BaCoSO in Cmcm (+1.5% uniaxial strain along [010]) was studied in WC, where its net spin moment equals 0.72 Bohr magnetons per atom.
Au3Sb in Pmm2 was studied in DFT-PBEsol (remark: without LO-TO splitting), where its maximum zone-center phonon frequency (no LO-TO splitting) equals 136 1/cm.
C14 NbMn$_2$ was studied in PET-OMat-S (machine-learned potential), where its formation enthalpy equals -0.19 eV atom⁻¹. Experimentally, it has a formation enthalpy of -45.2 kJ/mol (at 298 K, by drop calorimetry).
Within DFT-PBEsol, BaSr$_2$Sn$_3$O$_9$ in P4/mmm (biaxially strained by +3% in the (001) plane, cell otherwise fixed) (remark: doubtful) is found to have a hole conductivity effective mass (directional harmonic mean) of 1.099 m₀.
BiSbGa2Te6 in Pm (-0.75% uniaxial strain along [010]) was studied in PBE+D3(BJ), where its V/N equals 29.0 Å3/atom.
Within DFT-PBE, Al$_6$N$_5$P in Cm (fixed Ga$_6$N$_5$P cell) is found to have a mean nearest-neighbor separation of 1.991 Å and an average distance from the Al site to its 4 nearest neighbors of 2.047 Å.
Within r2SCAN+rVV10, CdI2-type CoBr$_2$ is found to have a net spin moment of 1.00 Bohr magnetons per atom.
Within WC, PtMoS4 in P2/m (at 2 GPa) is found to have a N(E) within ~0.2 eV of E$_F$ of 0.562 states/eV per atom.
Within DFT-PBEsol, ordered Ca$_{0.75}$Sr$_{0.25}$ in P6$_3$/mmc is found to have a formation enthalpy of 0.01 eV atom⁻¹.
Within PBE+U, V$_4$Sb$_2$O$_9$ in Pbam is found to have a length of lattice vector a of 8.198 Å, a b of 8.468 Å and a c of 6.135 Å.
Within AM05+U, CuGaSSe in Cc is found to have a calculated energy gap of 1.17 eV. Experimentally, CuGaSSe (I-42d) has a band gap of 2.08 eV (experimental value quoted from Samanta).
ordered AlP$_{0.625}$As$_{0.375}$ in Pm was studied in SevenNet-l3i5 (machine-learned potential), where its B$_0$ equals 79 GPa.
Cu2O in Pn-3m was studied in MACE-MPA-0 (machine-learned potential), where its V/N equals 13.2 Å3/atom. Measurements on it find a volume of 12.97 Å³/atom (diffraction).
YFe3 in R-3m (+1.5% uniaxial strain along [0001]) was studied in CHGNet 0.3.0 (machine-learned potential), where its elastic strain energy equals 1.096 meV per atom and its σ (uniaxial, tension positive) equals 1.651 GPa.
Within PET-OMAD-S (machine-learned potential), Au$_3$Cu in Pm$\bar{3}$m (uniaxial strain ∥ [001]: +2%, transverse dimensions constant) is found to have a lowest zone-center optical phonon frequency (negative if imaginary) of 79.61 1/cm.
A nanosheet of MoSnS$_4$ was studied in DFT-HSE06 (remark: doubtful: this k-mesh is coarse for a metal), where its work function Φ equals 6.01 eV.